DFT results

SevenNet-0 (machine-learned potential) predicts that orthorhombic YGeBi (Cmcm) has a cell volume per atom of 26 Å³/atom. DFT-PBEsol gives orthorhombic CuHgSI (Pna21) a cell volume per atom of 25 Å³/atom. Experiment gives it a volume of 26.11 Å³/atom (diffraction). DFT (r2SCAN) predicts that monoclinic Ba2Sn3O8 (C2/m) has a cell volume per atom of 16 Å³/atom. SOGGA predicts that orthorhombic Pb3Se2S (Cmcm) has a cell volume per atom of 27 Å³/atom. DFT (r2SCAN) gives Tl2CS3 (C2/c) a cell volume per atom of 26 Å³/atom. PET-OMat-S (machine-learned potential) gives TiNiSi-type MnCoSi a cell volume per atom of 12 Å³/atom. Measurements on it find a volume of 12.27 Å³/atom (diffraction). DFT-PBEsol gives tetragonal Pt4AgCu5 (P4/mmm) a cell volume per atom of 13 Å³/atom. DFT-PBEsol gives Ca4RhAu3 (R-3m) a cell volume per atom of 22 Å³/atom.